orthorhombic V₂Cr₂C₃ (Cmcm, No. 63), double counting: fixed, bands: pbesol, kelvin: 600 by PBEsol+DMFT at 600 K with a fixed double counting, paramagnetic → DMFT mass enhancement 1/Z 1.29, DMFT Sommerfeld coefficient per mole of formula units 14.4 mJ/(mol K²), DMFT local moment m_loc on long timescales 0.25 μ_B, instantaneous local moment (DFT+DMFT) 1.945 μ_B
monoclinic InVF₄ (C2/c, No. 15) by r²SCAN+U → largest atom-resolved magnetic moment 1.52 μ_B, net magnetization 0.00 T, FM stabilisation energy against the most favourable competing order -5 meV per magnetic atom
α-quartz GeO2 (P3121) by AFQMC on cohesion (with the RPA's size correction) → cohesive energy from auxiliary-field quantum Monte Carlo 5.00 eV/atom, relative correlation contribution to the cohesive energy 41 %; vs experimental value: cohesive energy 4.9094 eV per atom (hexagonal, 0 K)
tetragonal K₂Na₄Zn₂O₅ (P4₂/mnm, No. 136) by r²SCAN+rVV10 → net spin moment 0.00 μB per atom
Ga2SiSe (I-42d), gap: HSE06, wavelength: 2000, thickness: 500 by r²SCAN+rVV10 with independent particles and HSE06's gap → spread of the absorption onset energy E_onset between polarisations 0.06 eV, α at λ = 2000 nm 0.00 per μm, theoretical maximum solar cell efficiency for a film 500 nm thick 20.4 %, high-frequency dielectric constant ε∞ in the independent-particle approximation 10.37
1T-NbTe₂ by r²SCAN+rVV10 → mean atomic volume 27.3 Å³ per atom; vs experimental value: NbTe2 (C2/m): volume 26.20 Å³/atom (diffraction)
triclinic SrV₄O₁₀ (P-1, No. 2) by r²SCAN+U (remark: the magnetic order is undecided) → largest atom-resolved magnetic moment 0.66 μ_B, net magnetization 0.12 T, FM stabilisation energy against the most favourable competing order 0.0 meV per magnetic atom
orthorhombic LiLaNi (Pnma, No. 62), (0 1 0) surface plane, no spin by r²SCAN (remark: perhaps lowered by a distortion) → surface energy σ 0.78 J/m^2